Simulation summary

AgLiS [Cmcm] was studied in DFT-LDA (remark: doubtful), where its length of lattice vector c equals 7.110 angstrom.

KBaHfNbO6 [F-43m] was studied in GGA-PBEsol, where its volume equals 13.5 Å3/atom.

Within GGA-PBE, scheelite HfGeO₄ is found to have a wavenumber of the lowest-lying optical phonon at the Brillouin zone centre (negative if imaginary) of 133.6 cm-1.

Within PBEsol+D3(BJ), CdCl₂ [R-3m] (remark: doubtful: it includes the strain energy of another functional's geometry) is found to have a formation energy of -1.18 eV/atom. Experiment gives CdCl2 (R-3m) a formation enthalpy of -391 kJ/mol, or -1.35 eV/atom (298 K, thermochemical tables).

Within HSE06@PBE, a two-dimensional crystal of PtZrS₂Se₂ is found to have a computed min. direct gap of 1.789 eV.

Within GGA-PBEsol, GaLaSe₃ [Imma] (remark: doubtful) is found to have a DOS near EF (about ±0.2 eV) of 0.108 states/eV per atom.

Within r²SCAN, WTaS₄ [P-3m1] (remark: doubtful) is found to have a DOS near EF (about ±0.4 eV) of 0.307 states/eV per atom.

Mg₂Sb₂O₅ [P-3m1] was studied in DFT-LDA (remark: doubtful: it includes the strain energy of another functional's geometry), where its formation energy equals -1.94 eV/atom.

GaAuSSe [P-6m2] (same cell size and shape as InGaSSe) was studied in r2SCAN+D4, where its DOS near EF (about ±0.2 eV) equals 0.347 states/eV per atom.

Within EAM (force field), PtCu₃ [Fm-3m] is found to have a volume of 12.0 Å3/atom.

Within vdW-DF-cx, InScH₂F₂ [R3m] is found to have a computed band gap of 0.67 eV.

Fe2CoNi [P4/mmm] was studied in EAM (force field), where its volume equals 11.4 Å3/atom.